Simulation summary

tetragonal Al2AsP (space group P-4m2, No. 115) / RPBE / highest zone-centre vibration of the computed cell: 395.5 cm⁻¹ / energy of mixing from AlP and AlAs in the F-43m structure: 8.562 meV/atom
rhombohedral Ni2Cu5 (space group R-3m, No. 166), (11-20) facet, 3.8 Å film / PBE / surface energy: 1.78 J/m2
triclinic Li9Al4 (space group P-1, No. 2), (110) facet, 8.7 Å film / PBE / theoretical band gap: 0.00 eV
vacancy-ordered double perovskite Cs2TiCl6, (111) facet, 5.9 Å film / PBE / electron affinity: 4.24 eV
wurtzite InN, (11-20) facet, 9.0 Å film / PBE / electron affinity: 4.96 eV [expt.: InN (P63mc): electron affinity = 5.8 eV (approximate value)]
Bi3SbTe6 (space group Pm), sheet, 2 layers / LDA / theoretical smallest direct gap: 0.481 eV
orthorhombic CaZrO3 (space group Imma, No. 74) / rigid-ion Morse (force field) / volume: 13.2 Å³/atom [expt.: CaZrO3 (Pm-3m): volume = 12.99 Å³/atom (diffraction)]
trigonal Sc2Ge2Te5 (space group P-3m1, No. 164), neutral interstitial Ge (Ge_i), 36-atom cell, from the pure elements / rev-vdW-DF2 / formation energy: 1.09 eV
orthorhombic HfTiO4 (space group P21212, No. 18), (010) facet, 5.1 Å film / MACE-MPA-0 (machine-learned potential) / surface energy: 0.92 J/m2
monoclinic CsSbO2 (space group C2/c, No. 15), (001) facet, 7.1 Å film / PBEsol / mean distance to the nearest neighbour: 2.211 Å / distance between the film's outermost nuclei: 5.401 Å / shortest distance between two atoms: 1.897 Å
orthorhombic PbSnO3 (space group Cmcm, No. 63), neutral Pb-on-Sn antisite (Pb_Sn), 30-atom cell, from the pure elements / MACE-MPA-0+D3(BJ) (machine-learned potential) / formation energy: 2.40 eV
GaAl5As6 (space group P3m1) / PBE / theoretical widest gap near the Fermi level: 1.182 eV / theoretical gap between filled and empty levels: 1.182 eV